According to hybrid DFT (HSE06), SiO2 (I41/amd) has a calculated minimum direct energy gap of 8.928 eV. In experiments on SiO2 (P42/mnm), the optical gap is 8.75 eV (single crystal, 290 K, optical absorption threshold). According to WC, TiO (P-62m) has an average volume per atom of 10.2 Å³/atom. In experiments on TiO (Fm-3m), the volume is 9.89 Å³/atom (diffraction). According to DFT (r2SCAN), MgSbF5 (P2_1/c) has a calculated band gap of 4.63 eV. According to GLLB-SC, ZrGeSi2O8 (C2/m) (+0.8% biaxial strain in the (001) plane) has an electron effective mass of 0.47 m0. At the HSE06@PBE level, InAlB2N4 (Pm) (+3% biaxial strain in the (010) plane, other dimensions held) shows a calculated minimum direct energy gap of 1.503 eV. At the PET-OMAD-S (machine-learned potential) level, CdPbSSe (R3m) shows an elastic stiffness coefficient c44 of 30.07 GPa, a VRH Poisson's ratio of 0.327, a longitudinal acoustic velocity (polycrystalline average) of 3.566 km s⁻¹, a vt (polycrystal) of 1.810 km s⁻¹ and a ΘD (elastic) of 209.8 K. According to PET-OMat-S (machine-learned potential), MnFe6Co (P4/mmm) (-1% biaxial strain in the (001) plane) has an average volume per atom of 11.2 Å³/atom. According to DFT (PBEsol), YBaCuFeO5 (P4mm) (+1.2% biaxial strain in the (001) plane) has a net magnetization of 0.49 μ_B/atom. At the LAK level, VZr2N3 (P-3m1) (remark: doubtful) shows a near-Fermi-level density of states (DOS, window half-width ≈ 0.2 eV) of 0.505 states/eV per atom. At the DFT (PBEsol) level, NiCuAl2 (P4/mmm) (+3% uniaxial strain along [001], other dimensions held) shows a near-Fermi-level density of states (DOS, window half-width ≈ 0.2 eV) of 0.229 states/eV per atom, an average Fermi velocity of 9.132 10⁵ m/s, an elastic strain energy of 5.581 meV per atom and a uniaxial stress (tension positive) of 4.862 GPa. At the DFT (PBEsol) level, Zr3TiN4 (P4/mmm) shows a near-Fermi-level density of states (DOS, window half-width ≈ 0.4 eV) of 0.369 states/eV per atom. At the DFT (r2SCAN) level, Zn2PCl (P-4m2) (on the lattice of Ni2PCl) shows a calculated band gap of 0.00 eV.